NpSbO6 (R-3)
functional: DFT (PBEsol)
volume per atom: 14.4 Å^3/atom

KLiSe (P4/nmm)
functional: r²SCAN with independent particles and HSE06's gap
ε∞ (IPA): 3.88
Abbe number Vd: 16.4
polarization anisotropy of the absorption onset: 0.23 eV
absorption coefficient at 589 nm: 0.00 per μm

Ra2Pd2Ag (Immm)
functional: isotropic Eliashberg theory in PBEsol
isotropic Migdal–Eliashberg critical temperature: 0.0 K

PbSb2O6-type SrSb2O6 (P-31m), temperature: 300, carriers: electrons, doping: 19
functional: r²SCAN's bands with HSE06's correction to the gap (with spin-orbit coupling)
computed electronic band gap Eg with SOC included: 4.92 eV
observed: band gap = 5.0 eV (powder, optical)

Hf2O2(CO3)F2 (Amm2)
functional: HSE06 hybrid DFT
volume per atom: 17.0 Å^3/atom

BaAlGeF (P3m1)
functional: r²SCAN+rVV10
volume per atom: 22.6 Å^3/atom

Pd2CuAl3 (P-3m1)
functional: r2SCAN meta-GGA
mean absorption cross section per unit volume of a small sphere in water at wavelengths from 700 to 1350 nm: 5.5 μm² per μm³
mean absorption cross section per unit volume of a small sphere in water at wavelengths from 400 to 700 nm: 21.0 μm² per μm³

CaCu5 (P6/mmm)
functional: r2SCAN meta-GGA
formation energy from the elements: -0.12 eV/atom

Cs2CdTe2 (Pbam)
functional: r²SCAN+rVV10
volume per atom: 47.6 Å^3/atom

Tl2HgSiTe4 (I-42m)
functional: HSE06 hybrid DFT
computed direct gap Eg^dir: 1.03 eV

Rb4RaSrAg2 (R3m)
functional: anisotropic Eliashberg theory in PBEsol
critical temperature within the anisotropic Migdal–Eliashberg formalism: 0.0 K

MgGa2 (Imma)
functional: DFT (PBEsol)
crystal density: 4.95 g/cm^3
density of states at the Fermi level: 0.35 per eV per atom